DFT-r2SCAN predicts that GaS in I4/mcm has a volume of 21.2 Å³/atom. In the lab, GaS (P63/mmc) shows a volume of 21.57 Å³/atom (diffraction).

HISS gives a (100) slab of ZrHfAs2S2 in Imm2 (3.6 Å film) (remark: doubtful: the gap is so narrow that the bands may be crossed or inverted) a theoretical band gap of 0.08 eV.

DFT-HSE06 gives La6C2BiSb in Fm-3m a theoretical band gap of 0.00 eV.

optB88-vdW gives Ti2CoSe4 in C2/m a net moment of 0.06 μB/atom.

rVV10 predicts that a sheet of VSb3Se8 in R-3m (2 layers) (remark: doubtful) has a density of states within about 0.2 eV of the Fermi level of 0.450 states/eV per atom and a spin polarisation near the Fermi level of 31.52 %.

B3LYP predicts that a neutral Si vacancy in Ge4Si in I41/amd (50-atom cell) (remark: doubtful) has a net spin moment of the cell of 2 μB.

r2SCAN+rVV10 gives a (010) slab of Ni4PtFe2 in Cm (5.1 Å film) a net moment of 1.43 μB/atom.

DFT-r2SCAN gives a Ni-for-Pd substitution (NiPd) (site 2 of 3) in Pd5Hf3 in P4/mmm (1 in 20) a density of states within about 0.4 eV of the Fermi level of 0.495 states/eV per atom.

r2SCAN+D3(BJ)-ATM predicts that Ga4Y5 in C2/m has a volume of 24.5 Å³/atom.

BEEF-vdW predicts that neutral antisite Mn on the Pt sublattice (MnPt) in Cu2PtMn in P4/mmm (32-atom cell) has a density of states within about 0.4 eV of the Fermi level of 0.450 states/eV per atom, a spin polarisation near the Fermi level of -40.15 %, a net spin moment of the cell of 38.71 μB and a largest spin moment on one atom of 3.822 μB.

optPBE-vdW gives a (001) slab of InPd2 in Pnma (16.5 Å film) a work function of 4.60 eV.

DFT-r2SCAN predicts that the (010) surface of BiAsS3 in Pnma (7.5 Å film) has an electron affinity of 4.00 eV.

PET-OMat-S (machine-learned potential) gives Au2IrMg3 in P4/mmm a lowest optical phonon at the zone centre (negative if imaginary) of 55.67 cm⁻¹.

DFT-r2SCAN predicts that the (110) surface of Hf2TiNi in P4/mmm (4.4 Å film) has a surface energy of 1.65 J/m2.

DFT-r2SCAN predicts that P substituting for Te in PtSeTe in P21/m (25% P) has a density of states within about 0.4 eV of the Fermi level of 0.235 states/eV per atom.

DFT (LDA) predicts that a Bi-for-Pb substitution (BiPb) (site 1 of 2) in Pb2ScNaO6 in R3 (1 in 6) (remark: doubtful: it includes the strain energy of another functional's geometry) has a substitution energy of -0.12 eV.